Computed values

Within r2SCANh, PaCoSn [F-43m, No. 216] is found to have a total magnetic moment per atom of 0.00 μB/atom.
Within r2SCAN, monoclinic LaBiOS2 is found to have a bulk modulus B0 of 50 GPa.
CaCuGe2O6 [C2/c, No. 15] was studied in r2SCAN+U+rVV10, where its total magnetic moment per atom equals 0.00 μB/atom.
Within r2SCAN, ZnBeF4 [I4_1/a, No. 88] is found to have a calculated direct band gap of 6.52 eV.
Within r2SCAN+rVV10, SnGeF4 [P2_1, No. 4] is found to have an enthalpy of formation of -2.32 eV/atom.
Ba3GaSe5 [C2/m] was studied in r2SCAN+rVV10, where its bulk modulus B0 equals 33 GPa.
Within r2SCAN+rVV10, Sc4MgCl [P-6m2, No. 187] is found to have a total magnetic moment per atom of 0.33 μB/atom.
Within r2SCAN, W2B3 [Cmcm, No. 63] is found to have a ρ_calc of 14.17 g cm⁻³, an E_hull (compound itself excluded from the hull) of 180 meV per atom, an E_coh of 7.09 eV/atom and a density of states at the Fermi energy of 0.35 per eV per atom.
Within r2SCAN, CsBa11Th4Au24Zn8 [P6mm, No. 183] is found to have an elastic shear modulus of 17 GPa and a tensile modulus of 47 GPa.
Ag3CdGa2Te6 [Pm, No. 6] was studied in r2SCAN, where its calculated band gap Eg equals 0.00 eV.
Within r2SCAN, Zn2As2O7 [C2/c, No. 15] is found to have a bulk modulus B0 of 72 GPa.
Within r2SCAN, KTi2NbN4 [P21/m] is found to have a volume per atom of 11.5 Å3/atom.
Within r2SCAN, V3Cd4C2 [R-3m, No. 166] is found to have an enthalpy of formation of -0.31 eV/atom.
Within r2SCAN, Bi4Sc11MoS24 [Pm, No. 6] (remark: the magnetic order is undecided) is found to have a total magnetic moment per atom of 0.07 μB/atom.
A (10-1) slab of Ga5Al3GeO14 [C2/m, No. 12] was studied in r2SCAN, where its surface energy σ equals 1.21 J m⁻².
TiAlSn [P4/nmm, No. 129] was studied in r2SCAN, where its bulk modulus B0 equals 90 GPa.
Within PBEsol, a (001) slab of Ta11Ru6Hg2 [I4/mmm, No. 139] is found to have a surface energy σ of 0.55 J m⁻².
Within r2SCAN, TmPt9Sn2 [P-3m1, No. 164] (remark: 4f levels left out) is found to have a calculated band gap Eg of 0.00 eV.
The (212) surface of ZrZn2Al [P4/mmm] was studied in PBEsol, where its surface energy σ equals 1.95 J m⁻².
In the lab, Ta2O5 (phase not stated) shows a density of 8.2 g/cm³ (given as specific gravity). In the lab, Ta2O5 (rhombic) shows a cohesive energy of 7.1745 eV per atom (0 K). Within r2SCAN, Ta2O5 [Pmmn, No. 59] is found to have a ρ_calc of 7.59 g cm⁻³, an E_hull (compound itself excluded from the hull) of 13 meV per atom and an E_coh of 7.34 eV/atom.
KGdHfO4 [P-42_1m, No. 113] was studied in r2SCAN, where its ρ_calc equals 6.85 g cm⁻³, its E_hull (compound itself excluded from the hull) equals 1 meV per atom and its E_coh equals 6.57 eV/atom.
Within optB86b-vdW, In3O4F [P-3, No. 147] is found to have a calculated band gap Eg of 1.30 eV.
AuHf2Ti9O24 [P2, No. 3] was studied in HSE06, where its ρ_calc equals 5.95 g cm⁻³ and its E_hull (compound itself excluded from the hull) equals 87 meV per atom.
Within r2SCAN, Tl2Si2O7 [P4_12_12, No. 92] is found to have a total magnetic moment per atom of 0.00 μB/atom.
Within r2SCAN, Zr3Ni6Al2 [Im-3m, No. 229] is found to have a volume per atom of 14.2 Å3/atom.
Within r2SCAN, GaAl3P4 [Pmn2_1, No. 31] is found to have a total magnetic moment per atom of 0.00 μB/atom.
A (103) slab of Hf3O4(CO4) [I-42m, No. 121] was studied in r2SCAN, where its surface energy σ equals 1.03 J m⁻².
Cs12Ag5BiAuTa5Te20Se4 [C2, No. 5] was studied in r2SCAN, where its calculated band gap Eg equals 0.54 eV.
Within r2SCAN+U+rVV10, Ti7F27 [P1, No. 1] is found to have a volume per atom of 15.3 Å3/atom.
When Ba3CoTa2O9 (P-3m1) is measured, the saturation moment per atom is 0.1033 μB (hexagonal (trigonal) triple perovskite, powder, 2.1 K, magnetisation isotherm). Ba3CoTa2O9 [P-3m1] was studied in r2SCAN (remark: the magnetic order is undecided), where its maximum atomic magnetic moment μ_max equals 2.61 Bohr magnetons, its magnetisation μ0M equals 0.00 T and its ferromagnetic stabilization energy relative to the lowest competing magnetic order equals 0.0 meV per magnetic atom.
Measurements on MgSe (zinc blende, F-43m) find a band gap of 4.05 eV (300 K). NiAs-type MgSe (start: r²SCAN) was studied in G0W0@r2SCAN, where its smallest direct quasiparticle gap from G0W0 on top of r2SCAN equals 4.21 eV and its offset of the smallest direct gap above the band gap in G0W0 starting from r2SCAN equals 0.06 eV.
Within the study of a defect (r2SCAN, against HSE06's band edges), lead incorporated on the bismuth sublattice in Bi3O3(AsO4) [R3m, No. 160] is found to have a defect formation energy for a midgap Fermi level, minimized over the allowed atomic chemical potentials of 1.02 eV.